Simulation summary

At the HSE06 level, silver-site magnesium in VAg3S3Se (R3m) (1 out of 12) shows a calculated widest gap near the Fermi level of 1.398 eV, a calculated gap between filled and empty levels of 1.398 eV, a net spin moment of the cell of 1 μB and a largest spin moment on one atom of 1.003 μB.
According to PBEsol, Mo3Ga4 (Immm) has a formation energy of 0.02 eV per atom.
According to DD-RSH-CAM, tin-site magnesium in pyrite-type tin dioxide (Pa-3) (1 out of 16) (remark: doubtful: the run may have ended in a false, metastable or unconverged electronic or spin state) has a calculated widest gap near the Fermi level of 1.599 eV, a calculated gap between filled and empty levels of 0.000 eV and a largest spin moment on one atom of 0.329 μB. In the lab, SnO2 (P42/mnm) shows a band gap of 3.6 eV (n-type).
According to r2SCAN, Pd2ZrSi2 (I4/mmm) has a lattice constant a of 3.931 Å and a lattice constant c of 10.22 Å.
At the r2SCAN level, SnIn5Se6 (P-1) (closely spaced impurity pair) (remark: doubtful) shows an interaction energy of the pair (negative for attraction) of -0.168 eV.
According to PBEsol, the Ti6CSb2 (101) surface (Fm-3m) (film thickness 19.1 Å) has a work function of 4.04 eV.
At the PBEsol level, the (010) surface of Ag2CdGeSeTe3 (Cm) (8.8 Å film) shows a calculated smallest direct gap of 0.797 eV.
According to MVS, the Ti4C2SbP (11-20) surface (P-6m2) (film thickness 7.9 Å) has a density of states within about 0.2 eV of the Fermi level of 0.418 states/eV per atom.
At the r2SCAN level, the (111) surface of Cs2GeBr6 (Fm-3m) (12.3 Å film) shows a calculated smallest direct gap of 1.448 eV.
According to r²SCAN+D3(BJ)-ATM, the VZr2C (11-20) surface (P6_3/mmc) (film thickness 4.8 Å) (remark: doubtful) has a work function of 3.29 eV.
At the HSE06 level, the RuPSe (010) surface (P2_1/c) (film thickness 11.8 Å) shows a calculated band gap of 0.44 eV.
According to PBEsol, Ga4V2Er (I4/mmm) has a lattice constant a of 6.541 Å, a lattice constant c of 5.139 Å, a density of 8.278 g/cm³, a mean distance to the nearest neighbour of 2.612 Å and a shortest distance between two atoms of 2.570 Å. Experimentally, it has a = 6.585, c = 5.237 Å (diffraction).
At the LDA (VWN) level, NiMg2Br6 (C2/m) shows a largest spin moment on one atom of 1.357 μB.
At the r²SCAN+D3(BJ) level, cesium hexachloroplumbate(IV) (P-3m1) (remark: doubtful: it includes the strain energy of another functional's geometry) shows a formation energy of -1.63 eV per atom.
At the r2SCAN level, W4NbSi10 (I4/mmm) shows a lattice constant a of 3.221 Å and a lattice constant c of 39.45 Å.
At the PBEsol level, a neutral palladium vacancy in cubic Pd3Np (in the palladium-rich limit, using a cell of 32 atoms) shows a formation energy of 1.85 eV.